Simulation summary

In the lab, BeO (P63mc) shows a volume of 6.90 Å³/atom (diffraction). At the r2SCAN level, BeO (Fm-3m) shows an atomic volume of 6.0 Å³/atom.